DFT results

DFT-LDA gives MgSO<sub>4</sub> (#63) a calculated band gap of 5.6 eV.
DFT (PBE) predicts that Ga<sub>2</sub>CoFe (#26) has a calculated band gap of 0.0 eV.
DFT (PBEsol) predicts that K<sub>2</sub>BaS<sub>2</sub> (#164) has an elastic tensor component C<sub>33</sub> of 34.87 GPa, an elastic tensor component C<sub>44</sub> of 17.12 GPa, a Hill-averaged Poisson ratio of 0.288 and a longitudinal sound velocity v<sub>l</sub> (polycrystalline) of 4.006 km s⁻¹.
DFT-LDA predicts that Ga<sub>3</sub>AlO<sub>6</sub> (#146) has a conduction-band effective mass of 0.28 mₑ.
DFT (PBEsol) predicts that cubic SnK<sub>2</sub>Br<sub>6</sub> (#225) (-0.75% biaxial strain in the (001) plane) has a crystal density of 3.887 g cm⁻³, a mean nearest-neighbour (NN) spacing of 2.849 Å, a minimum first-shell distance around Sn of 2.607 Å, a distance from tin to the furthest atom in its first coordination sphere of 2.615 Å and a (001) out-of-plane strain of 0.823 %. Measurements on unstrained SnK2Br6 (phase not stated) find a density of 3.783 g/cm³.
r2SCAN meta-GGA gives Ba2CaSn3O9 (P-3m1) (remark: doubtful) a m<sub>h</sub>* (harmonic average over directions) of 1.047 mₑ.
DFT (PBE) predicts that Mn<sub>4</sub>CaEuP<sub>4</sub> (#10) has a unit cell dimension a of 6.579 Å, a b-axis length of 3.801 Å, a c lattice constant of 6.799 Å, a crystal density of 5.232 g cm⁻³, a mean nearest-neighbour (NN) spacing of 2.398 Å and an angle β between the conventional lattice vectors a and c of 90.04 deg.
r2SCAN meta-GGA predicts that SnCu<sub>2</sub>Co (#99) has a net magnetization of 0.3 μ_B/atom.
HSEsol predicts that PbCaTi2O6 (P4/mmm) has a calculated smallest direct gap of 3.421 eV.
PET-OMat-S (machine-learned potential) predicts that Ti3SiSe8 (C2/m) (-2.4% biaxial strain in the (100) plane) has an average volume per atom of 21 Å³/atom.
DFT (PBEsol) gives AlLiO<sub>2</sub> (#92) (-0.8% biaxial strain in the (001) plane) a minimum optical phonon frequency ω<sub>min</sub> at the Γ point (imaginary modes negative) of 121.0 cm⁻¹, an average ε<sub>∞</sub> of 2.786, a long-wavelength refractive index n<sub>∞</sub> averaged over polarisation directions of 1.669 and a double refraction (n<sub>e</sub> − n<sub>o</sub>) of -0.019. When unstrained AlLiO2 (γ, P41212) is measured, the refractive index is 1.6197 (single crystal, at 633 nm, in the basal plane).
HSE06 hybrid DFT gives P<sub>2</sub>Se<sub>5</sub> (#43) (+1.2% biaxial strain in the (100) plane) a calculated smallest direct gap of 1.327 eV.
DFT (PBEsol) predicts that Ta2Ti2CN3 (Cm) has an average volume per atom of 12 Å³/atom.
DFT (PBEsol) gives β-NaS (#194) (+2% biaxial strain in the (0001) plane) an average volume per atom of 22 Å³/atom. In the lab, unstrained NaS (R-3m) shows a volume of 26.23 Å³/atom (diffraction).
DFT (PBEsol) gives BaTe2 (I4/mcm) (+2% biaxial strain in the (001) plane, other dimensions held) a mean nearest-neighbour (NN) spacing of 3.068 Å, a minimum first-shell distance around Te of 2.814 Å and a distance from tellurium to the furthest atom in its first coordination sphere of 2.814 Å.
DFT (PBEsol) predicts that TiHfO<sub>4</sub> (#11) has a minimum optical phonon frequency ω<sub>min</sub> at the Γ point (imaginary modes negative) of 19.72 cm⁻¹, an average ε<sub>∞</sub> of 3.591 and a long-wavelength refractive index n<sub>∞</sub> averaged over polarisation directions of 1.895. When TiHfO4 (orthorhombic, Pbcn) is measured, the refractive index is 2.08 (film, at 550 nm, as deposited, XPS Hf:Ti 0.48:0.52).
DFT (PBEsol) gives Al<sub>3</sub>NO<sub>3</sub> (#166) a calculated smallest direct gap of 4.115 eV.
DFT (PBE) gives CrW<sub>2</sub>O<sub>9</sub> (#65) (remark: without LO-TO splitting) a highest phonon wavenumber at q = 0 (without LO–TO splitting) of 917 cm⁻¹.
GFN1-xTB (tight binding) predicts that SnGe (#166) has an average volume per atom of 28 Å³/atom.
DFT-LDA gives CoKO<sub>2</sub> (#67) a net magnetization of 0.0 μ_B/atom.
PET-OMat-S (machine-learned potential) gives Al<sub>4</sub>AgNi<sub>2</sub>Rh (#123) a VRH shear modulus G of 46.21 GPa, a VRH Young's modulus of 125.4 GPa, an elastic tensor component C<sub>11</sub> of 238.4 GPa, an elastic tensor component C<sub>12</sub> of 68.53 GPa, an elastic tensor component C<sub>13</sub> of 133.6 GPa and an elastic tensor component C<sub>33</sub> of 165.2 GPa.
PW91 gives ω-Ta (remark: doubtful: it includes the strain energy of another functional's geometry) a ΔE vs. BCC of 224.0 meV atom⁻¹.
SevenNet-0 (machine-learned potential) predicts that Cd5S4Te (R3m) (-0.75% uniaxial strain along [0001]) has a strain energy per atom of 0.266 meV atom⁻¹ and an axial stress under uniaxial loading (tensile positive) of -0.405 GPa.
r2SCAN meta-GGA gives PbTi<sub>3</sub> (#194) (+3.6% biaxial strain in the (0001) plane) a (0001) out-of-plane strain of -2.530 %.
rSCAN gives ScPSe2Te2 (P-6m2) a D(E) averaged from about 0.2 eV below to about 0.2 eV above E<sub>F</sub> of 0.622 states/eV per atom.
DFT (PBEsol) predicts that antiperovskite InTi<sub>3</sub>C (#221) has an average volume per atom of 15 Å³/atom.
r2SCAN meta-GGA predicts that In8TeSeS6 (Cm, #8) (-1% biaxial strain parallel to (010)) has a calculated smallest direct gap of 1.768 eV.
LDA (VWN) gives TiVI6 (P-31m) (+0.5% uniaxial strain along [0001]) a D(E) averaged from about 0.2 eV below to about 0.2 eV above E<sub>F</sub> of 0.752 states/eV per atom, a DOS spin polarization near E<sub>F</sub> of 66.78 % and a highest spin moment of any atom of 2.070 Bohr magnetons.
DFT (PBEsol) predicts that MoK<sub>3</sub>Br<sub>6</sub> (#225) (on the lattice of K3MoCl6) has a calculated band gap of 1.0 eV.
DFT (PBEsol) predicts that ZnHg<sub>2</sub>Cd<sub>2</sub>Te<sub>5</sub> (#160) (+0.75% biaxial strain in the (0001) plane) (remark: doubtful: so small a gap may close between the k-points) has a calculated band gap of 0.0 eV.
DFT (PBEsol) predicts that NiO (R-3m) has a conduction-band effective mass of 0.90 mₑ.
rev-vdW-DF2 predicts that Ge2InGaTe5 (P3m1) (+2% biaxial strain in the (0001) plane) (remark: doubtful: the k-mesh, or the interpolation on it, may be too coarse) has a D(E) averaged from about 0.2 eV below to about 0.2 eV above E<sub>F</sub> of 0.371 states/eV per atom.